Within rigid-ion Morse (force field), rhombohedral BaTiO3 (space group R3m) ((10-10)-plane biaxial strain: -1.6%) (remark: doubtful; without LO-TO splitting) is found to have a top zone-centre optical mode of 674 cm⁻¹. Measurements on unstrained BaTiO3 (R3m) find a highest zone-centre phonon of 522 cm⁻¹ (single crystal, Raman scattering).

3R-WSe2 (at a pressure of 1 GPa) was studied in GFN1-xTB (tight binding), where its calculated Eg equals 1.2 eV. In the lab, WSe2 (2H, P63/mmc) at ambient pressure shows a band gap of 1.2 eV (bulk, indirect).

trigonal Hg3Zn5S8 (space group P3m1) was studied in GGA-PBE, where its lattice parameter a equals 3.978 Å, its length of lattice vector c equals 26.34 Å, its theoretical density equals 5.453 g/cc, its average nearest-neighbor distance equals 2.395 Å, its minimum first-shell distance around Hg equals 2.550 Å and its distance from mercury to the furthest atom in its first coordination sphere equals 2.552 Å.

hexagonal CdS was studied in Stillinger-Weber (force field), where its VRH shear modulus G equals 41.72 GPa, its Hill-averaged Young's modulus equals 101.9 GPa, its C11 equals 118.8 GPa, its C12 equals 34.37 GPa, its C13 equals 30.00 GPa and its C33 equals 123.2 GPa. As measured, CdS (P63mc) has a shear modulus of 15 GPa, a Young's modulus of 45 GPa, a C11 of 86.5 GPa, a C12 of 54.6 GPa (hexagonal, single crystal, 298 K), a C13 of 47.9 GPa (hexagonal, single crystal, 293 K, ultrasonic) and a C33 of 93.97 GPa (quoted from Bolef et al.).